Crystal & Space group & measured & Theory & Remark & Result \\
\hline
Br3 F1 Si1 & #62 & - & HSE06 & - & calculated E$_g$^dir 5.80 eV; calculated electronic band gap E$_g$ with SOC included 5.73 eV \\
ordered Sr$_{0.8}$Ca$_{0.2}$O & #87 & - & r²SCAN & - & calculated E$_g$^dir 3.95 eV \\
Dy1 O4 Rb5 & #59 & - & HSE06 & 4f levels left out & calculated E$_g$^dir 3.05 eV \\
Bi4 O4 S3 & #38 & - & HSE06 & - & calculated E$_g$^dir 2.38 eV \\
B1 N1 & #42 & B1 N1 (cubic, zincblende, F-43m): density = 3.48 g/cm³ (theoretical density); B1 N1 (hexagonal (h-B1 N1), P63/mmc): smallest direct gap = 6.4 eV (film, 300 K, photocurrent spectroscopy) & HSE06+D3 & - & calculated E$_g$^dir 5.96 eV; density ρ 2.31 g cm⁻³; energy relative to competing phases 31 meV/atom \\
CdSc2S4 & Fd-3m & band gap = 2.3 eV (spinel) & HSE06 & - & calculated E$_g$^dir 1.96 eV; calculated electronic band gap E$_g$ with SOC included 1.93 eV \\
Al1 Si1 Te1 & #166 & - & HSE06 & - & calculated E$_g$^dir 2.17 eV; calculated electronic band gap E$_g$ with SOC included 1.75 eV; density ρ 3.52 g cm⁻³; energy relative to competing phases 7 meV/atom \\
Ge2 Li1 N3 & #36 & band gap = 3.9 eV (powder, diffuse reflectance), band gap = 4.16 eV & HSE06+D3 & - & calculated E$_g$^dir 4.60 eV; calculated electronic band gap E$_g$ with SOC included 4.60 eV; density ρ 5.02 g cm⁻³; energy relative to competing phases -116 meV/atom \\
AgIn2AsSe2 & I-4m2 & - & HSE06 & - & calculated E$_g$^dir 0.51 eV; calculated electronic band gap E$_g$ with SOC included 0.42 eV \\
Ag1 Ga1 S1 Te1 & #9 & - & HSE06 & - & calculated E$_g$^dir 1.63 eV \\
ordered Mg$_{0.2}$Hg$_{0.8}$Te & #82 & - & HSE06+D3 & - & calculated E$_g$^dir 0.76 eV; calculated electronic band gap E$_g$ with SOC included 0.47 eV; density ρ 7.34 g cm⁻³; energy relative to competing phases 22 meV/atom \\
ZnInAsTe & Pmn21 & - & HSE06 & - & calculated E$_g$^dir 1.24 eV \\
S1 Se2 Te1 Zn4 & #82 & - & HSE06+D3 & - & calculated E$_g$^dir 2.42 eV; calculated electronic band gap E$_g$ with SOC included 2.24 eV; density ρ 5.31 g cm⁻³; energy relative to competing phases 25 meV/atom \\
F4 Li2 Zn1 & #12 & - & HSE06 & - & calculated E$_g$^dir 7.67 eV \\
Al2SiSe & I-42d & - & HSE06 & - & calculated E$_g$^dir 1.96 eV \\
In1 S3 Sc1 & #36 & - & HSE06 & - & calculated E$_g$^dir 2.78 eV \\
Bi2 O1 Se2 & #129 & - & HSE06 & - & calculated E$_g$^dir 1.16 eV \\
Cd1 N2 Si1 & #33 & - & HSEsol & - & calculated E$_g$^dir 3.47 eV; density ρ 6.04 g cm⁻³; energy relative to competing phases 46 meV/atom \\
Rh7VSe36Cl24 & P1 & - & HSE06 & - & calculated E$_g$^dir 2.40 eV \\
Ag1 Te2 Y1 & #113 & - & HSE06 & - & calculated E$_g$^dir 1.49 eV \\
O7 S1 Te2 & #31 & - & HSE06 & - & calculated E$_g$^dir 5.01 eV \\
double perovskite Sr$_2$MgWO$_6$ & #87 & optical gap = 3.6 eV (at room temperature, from the onset of optical absorption) & HSE06 & - & calculated E$_g$^dir 4.58 eV; density ρ 6.45 g cm⁻³; energy relative to competing phases -46 meV/atom \\
LaMoO4 & P21/c & - & HSE06 & - & calculated E$_g$^dir 1.61 eV; density ρ 6.22 g cm⁻³; energy relative to competing phases 84 meV/atom \\
beta-Al$_2$TiO$_5$ & #63 & density = 3.7 g/cm³ & HSE06 & - & calculated E$_g$^dir 5.10 eV; density ρ 3.74 g cm⁻³; energy relative to competing phases 18 meV/atom \\
YAP (YAlO$_3$) & - & - & HSE06 & - & calculated E$_g$^dir 7.36 eV \\
Na1 O8 V3 & #11 & - & HSE06 & - & calculated E$_g$^dir 3.37 eV \\
Ta2NbTeI7 & Cm & - & HSE06+D3 & - & calculated E$_g$^dir 1.15 eV; calculated electronic band gap E$_g$ with SOC included 1.04 eV; density ρ 7.45 g cm⁻³; energy relative to competing phases -2 meV/atom \\
Ba1 Ga2 Te4 & #97 & - & HSE06 & - & calculated E$_g$^dir 1.58 eV; calculated electronic band gap E$_g$ with SOC included 0.99 eV; density ρ 5.24 g cm⁻³; energy relative to competing phases 9 meV/atom \\
Hf7 Na1 O16 Sr1 & #1 & - & PBE0 & - & calculated E$_g$^dir 2.68 eV; density ρ 8.58 g cm⁻³; energy relative to competing phases 59 meV/atom \\
Rb2TiTeO6 & R3 & - & HSE06 & - & calculated E$_g$^dir 3.91 eV \\
β-SrCN$_2$ & #166 & - & HSE06 & - & calculated E$_g$^dir 5.42 eV \\
I6 O18 Pd1 Rb2 & #148 & - & HSE06 & - & calculated E$_g$^dir 3.25 eV \\